## AuSnSb2 (Cmmm, #65), at 2 GPa
GGA-PBEsol results
remark: without LO-TO splitting
highest optical phonon frequency at Γ: 147 cm^-1

## Cd5ZnSSe5 (R3), +1% biaxial strain in the (0001) plane
r2SCAN+rVV10 results
cell volume per atom: 27 Å^3/atom

## sulfur dioxide (SO2) (P2_12_12_1, #19), at 2 GPa
rVV10 results
cell volume per atom: 15 Å^3/atom
experiment: SO2 (Aea2) at ambient pressure: volume = 18.45 Å³/atom (143 K, diffraction)

## AgAlSeTe (I2_12_12_1, #24)
GGA-PBEsol results
remark: without LO-TO splitting
highest optical phonon frequency at Γ: 339 cm^-1

## Y2Ir3Zn (R-3m, #166)
HSE06 hybrid DFT results
formation energy from the elements: -0.8 eV atom⁻¹

## NaGeSb (P6_3mc, #186), -1% biaxial strain in the (0001) plane
GGA-PBEsol results
remark: doubtful: the gap is so narrow that the bands may be crossed or inverted
computed lowest direct band-gap energy E_dir: 0.551 eV

## PdNiAgIn2 (P3m1, #156)
GGA-PBEsol results
in-plane ρλ product: 8.859 10⁻¹⁶ Ω m²
ρλ figure of merit for c-axis transport: 10.72 10⁻¹⁶ Ω m²
Poisson's ratio (Hill): 0.359
speed of sound (longitudinal, polycrystalline): 4.178 km/s
aggregate shear-wave velocity VS: 1.958 km/s
Debye temperature derived from elastic moduli: 251.8 K

## Sc3Y2GaN6 (P-6m2, #187)
r2SCAN meta-GGA results
lattice parameter along the a axis: 3.825 Å
cell parameter along the c axis: 13.65 Å
ρ_calc: 4.477 g/cm^3
⟨dNN⟩: 2.137 Å

## Li4CuNBrCl (Imm2, #44)
PET-OMat-S+D3(BJ) (machine-learned potential) results
cell volume per atom: 15 Å^3/atom

## Sc7GaN8 (Cmmm, #65)
r2SCAN+rVV10 results
cell volume per atom: 11 Å^3/atom

## Ag3NbS2TeSe (Cm, #8)
vdW-DF3-opt1 results
remark: doubtful
CBM effective mass: 1.15 m0

## BaLaTe2 (R-3m, #166)
MACE-MPA-0 (machine-learned potential) results
formation energy from the elements: -1.7 eV atom⁻¹

## Sc2Se (P63mc)
HSE06 hybrid DFT results
remark: without LO-TO splitting
highest optical phonon frequency at Γ: 241 cm^-1

## ZrTiNi6 (Cmmm)
AM05 results
remark: doubtful: it includes the strain energy of another functional's geometry
enthalpy of mixing ΔH_mix from the I4/mmm end members TiNi3 and ZrNi3: 14.25 meV atom⁻¹

## CsCuC2 (P4/mmm, #123)
r2SCAN meta-GGA results
CBM effective mass: 0.44 m0

## Sn2Ge2SSe3 (Pm), +3% biaxial strain in the (001) plane, other dimensions held
rVV10 results
remark: without LO-TO splitting
highest optical phonon frequency at Γ: 236 cm^-1